DFT results

Within HSE06, FeRuO₄ [I4₁md] is found to have a computed energy gap of 1.40 eV.
Within r2SCAN, Sr₂CuFeN₂ [P4₂/mnm] is found to have a computed energy gap of 0.08 eV.
In the lab, NaAsSe2 (gamma, monoclinic Pc) shows a band gap of 1.87 eV (powder, 300 K, diffuse reflectance). Within r2SCAN+rVV10, NaAsSe₂ [Pc] is found to have a computed energy gap of 0.95 eV.
CoSnNbO6 [P321] was studied in r2SCAN+U+rVV10, where its computed energy gap equals 2.24 eV.